First-principles data

[DFT-r2SCAN] W3Co3Al2 (space group R32): density ρ = 12.16 g/cm³, average nearest-neighbor distance ⟨d_NN⟩ = 2.431 Å, a-axis length = 6.966 Å, cell parameter along the c axis = 7.624 Å, average of the 12 shortest interatomic distances from the W site = 2.702 Å
[PET-OMat-S (machine-learned potential)] Ga3Zn4MnY2 (space group P-4m2): mean atomic volume = 18.4 A^3/atom
[DFT-r2SCAN] Zn2GeO4 (space group R-3), -2% uniaxial strain along [0001] (remark: without LO-TO splitting): highest phonon wavenumber at q = 0 (without LO–TO splitting) = 803 cm-1; vs lab value: unstrained Zn2GeO4 (R-3): highest zone-centre phonon = 802 cm⁻¹ (micro-Raman)
[DFT-PBEsol] MgYAsO (space group P4/nmm): elastic-constant Debye temperature T_D = 353.0 K
[DFT-HSE06] La4GePTe2 (space group Cmmm): calculated bandgap energy = 0.00 eV
[TM] UFe2Si2 (space group I4/mmm), +0.75% biaxial strain in the (001) plane: mean density of states in a window of roughly ±0.2 eV centred on E_F = 0.762 states/eV per atom, spin polarisation in the vicinity of the Fermi level = 33.65 %, largest on-site spin moment = 1.619 μ_B
[PBEsol+DMFT] IrCr5 (space group P4/mmm), +1.5% equibiaxial strain in (001): maximum PM-phase persistent d-shell moment = 0.458 μ_B, largest instantaneous d-electron local moment = 2.045 μ_B, quasiparticle mass renormalisation = 1.341
[DFT-PBEsol] NiCo2Mo3 (space group P-6m2), cell parameters taken from Mo3Ru2Ni: magnetic moment per atom = 0.17 μ_B/atom